GGA-PBE predicts that YOs2Si2 (space group I4/mmm) has a DOS near EF (about ±0.2 eV) of 0.592 states/eV per atom, an unscreened plasma energy averaged over polarisation directions of 4.686 eV, a Drude plasma frequency for light polarized in the basal plane of 4.269 eV, an ωp ∥ c of 5.425 eV, a direction-averaged resistivity scaling figure of merit (ρ0λ) of 11.89 10⁻¹⁶ Ω m² and a ρλ perpendicular to the c-axis of 14.02 10⁻¹⁶ Ω m².

GGA-PBEsol predicts that a sheet of SnSeTe has a DOS near EF (about ±0.2 eV) of 0.736 states/eV per atom.

r²SCAN gives TiNb₄C₂N₃ (space group No. 166) (at 2.5 GPa) (remark: doubtful) a DOS near EF (about ±0.2 eV) of 0.377 states/eV per atom.

rev-vdW-DF2 predicts that MgTaInC (space group No. 187) has a DOS near EF (about ±0.2 eV) of 0.494 states/eV per atom.

GGA-PBE gives TaNbN₂ (space group No. 12) (at 6 GPa) a DOS near EF (about ±0.2 eV) of 0.367 states/eV per atom.

revTPSS gives In₂AuAlSb₄ (space group No. 115) (lattice parameters set to In₂GaAlSb₄ values) a DOS near EF (about ±0.2 eV) of 0.448 states/eV per atom.

GGA-PBEsol gives PdNi (space group No. 166) (lattice parameters set to CoNi values) a DOS near EF (about ±0.2 eV) of 1.365 states/eV per atom, a mean Fermi speed of 3.543 10⁵ m/s, a spin polarization near EF of -63.26 % and a largest atomic spin magnetic moment of 0.690 Bohr magnetons.

GGA-PBE gives KLaTiNbO₆ (space group No. 216) a DOS near EF (about ±0.2 eV) of 0.215 states/eV per atom.

optB86b-vdW gives Ge2Sn (space group P-3m1) a DOS near EF (about ±0.2 eV) of 0.095 states/eV per atom.

GGA-PBE gives La₂RuVO₆ (space group No. 123) a DOS near EF (about ±0.2 eV) of 0.480 states/eV per atom, a spin polarization near EF of 68.53 % and a largest atomic spin magnetic moment of 1.023 Bohr magnetons.

DFT-LDA predicts that MoSiC₂ (space group No. 115) has a DOS near EF (about ±0.2 eV) of 0.665 states/eV per atom, a mean Fermi speed of 3.959 10⁵ m/s, a Voigt–Reuss–Hill shear modulus of 62.52 GPa, a Young's modulus (Voigt–Reuss–Hill average) of 171.5 GPa, a stiffness matrix element C11 of 340.6 GPa and a stiffness matrix element C12 of 117.4 GPa.

r²SCAN gives Ag3Zn3CdSn (space group Pmm2) (-1.6% biaxial strain in the (100) plane) (remark: doubtful: the k-mesh, or the interpolation on it, may be too coarse) a DOS near EF (about ±0.2 eV) of 0.295 states/eV per atom.

r²SCAN predicts that TiW (space group Cmmm) (+2% biaxial strain in the (001) plane) has a DOS near EF (about ±0.2 eV) of 1.268 states/eV per atom, a mean Fermi speed of 4.175 10⁵ m/s, an E(ε) − E(0) of 10.21 meV per atom and a mean biaxial stress (tension positive) of 4.957 GPa.

GGA-PBEsol gives PtCoSi₂ (space group No. 26) a DOS near EF (about ±0.2 eV) of 0.239 states/eV per atom.

GGA-PBE predicts that CuPt-ordered Ga₂AsSb (space group No. 160) (remark: doubtful) has a DOS near EF (about ±0.2 eV) of 0.029 states/eV per atom.

GGA-PBEsol predicts that CoAg₂Cu (space group No. 25) (at 12 GPa) has a DOS near EF (about ±0.2 eV) of 0.885 states/eV per atom, a spin polarization near EF of -64.76 % and a largest atomic spin magnetic moment of 1.524 Bohr magnetons.

GGA-PBEsol predicts that W₃Co₃Ge₂Si (space group No. 189) (lattice parameters set to Ti₃Co₃Ge₂Si values) has a DOS near EF (about ±0.2 eV) of 1.203 states/eV per atom.

GGA-PBE gives CrNbS₄ (space group No. 65) a DOS near EF (about ±0.2 eV) of 0.476 states/eV per atom, a spin polarization near EF of 30.97 % and a largest atomic spin magnetic moment of 2.367 Bohr magnetons.

AM05 predicts that Ga₃Al₂N₃As₂ (space group No. 160) has a DOS near EF (about ±0.2 eV) of 0.141 states/eV per atom.

WC gives D019 Ti₃In (remark: doubtful) a DOS near EF (about ±0.2 eV) of 0.838 states/eV per atom.

vdW-DF-cx gives Rb₂PdAgF₆ (space group No. 225) a DOS near EF (about ±0.2 eV) of 0.382 states/eV per atom.

GGA-PBEsol gives Ti₂PtCu (space group No. 123) a DOS near EF (about ±0.2 eV) of 1.146 states/eV per atom and a mean Fermi speed of 2.803 10⁵ m/s.

PBE+D3(BJ) gives V₂SSe₃ (space group No. 156) a DOS near EF (about ±0.2 eV) of 0.422 states/eV per atom, a spin polarization near EF of -26.47 % and a largest atomic spin magnetic moment of 0.831 Bohr magnetons.

revTPSS gives LaGa₂ (space group No. 191) a DOS near EF (about ±0.2 eV) of 0.533 states/eV per atom and a mean Fermi speed of 4.793 10⁵ m/s.

GGA-PBE predicts that Ti₂Ru₄PtAl₃ (space group No. 160) (uniaxial strain ε = +3% along [0001]) has a DOS near EF (about ±0.2 eV) of 0.361 states/eV per atom, an E(ε) − E(0) of 9.783 meV per atom and a uniaxial stress (tension positive) of 7.309 GPa.

GGA-PBE gives iron vanadate (space group No. 65) (remark: not the ground state) a DOS near EF (about ±0.2 eV) of 0.611 states/eV per atom, a spin polarization near EF of -48.08 % and a largest atomic spin magnetic moment of 2.822 Bohr magnetons. As measured, FeVO4 (P-1) has an ordered moment of 4.51 μB (for Fe, the largest of three sites, along the ellipse's major axis, at 2 K, by neutron diffraction).

GGA-PBEsol predicts that TaW₄Nb₃ (space group No. 65) (shear strain of +6.75% between the [001] and [010] directions) has a DOS near EF (about ±0.2 eV) of 0.665 states/eV per atom, an E(ε) − E(0) of 26.59 meV per atom and a τ of 7.502 GPa.

GGA-PBE gives NbNi3 (space group Pmmn) a DOS near EF (about ±0.2 eV) of 0.643 states/eV per atom.

GGA-PBE gives AgY2Ge2 (space group P4/mbm) a DOS near EF (about ±0.2 eV) of 0.510 states/eV per atom.

r2SCAN+D3(BJ) gives lead(IV) iodide (space group No. 215) a DOS near EF (about ±0.2 eV) of 0.744 states/eV per atom.

GGA-PBEsol predicts that L12 Pd₃Fe (space group No. 221) has a DOS near EF (about ±0.2 eV) of 0.883 states/eV per atom, a mean Fermi speed of 2.759 10⁵ m/s, a spin polarization near EF of -49.19 % and a largest atomic spin magnetic moment of 3.333 Bohr magnetons. In experiments on Pd3Fe (Pm-3m), the ordered moment is 2.73 μB (ordered AuCu3 type, for Fe).

r²SCAN predicts that VTaSe₄ (space group No. 187) (-3% isotropic strain within the (0001) plane) has a DOS near EF (about ±0.2 eV) of 0.434 states/eV per atom, a spin polarization near EF of -1.92 % and a largest atomic spin magnetic moment of 1.089 Bohr magnetons.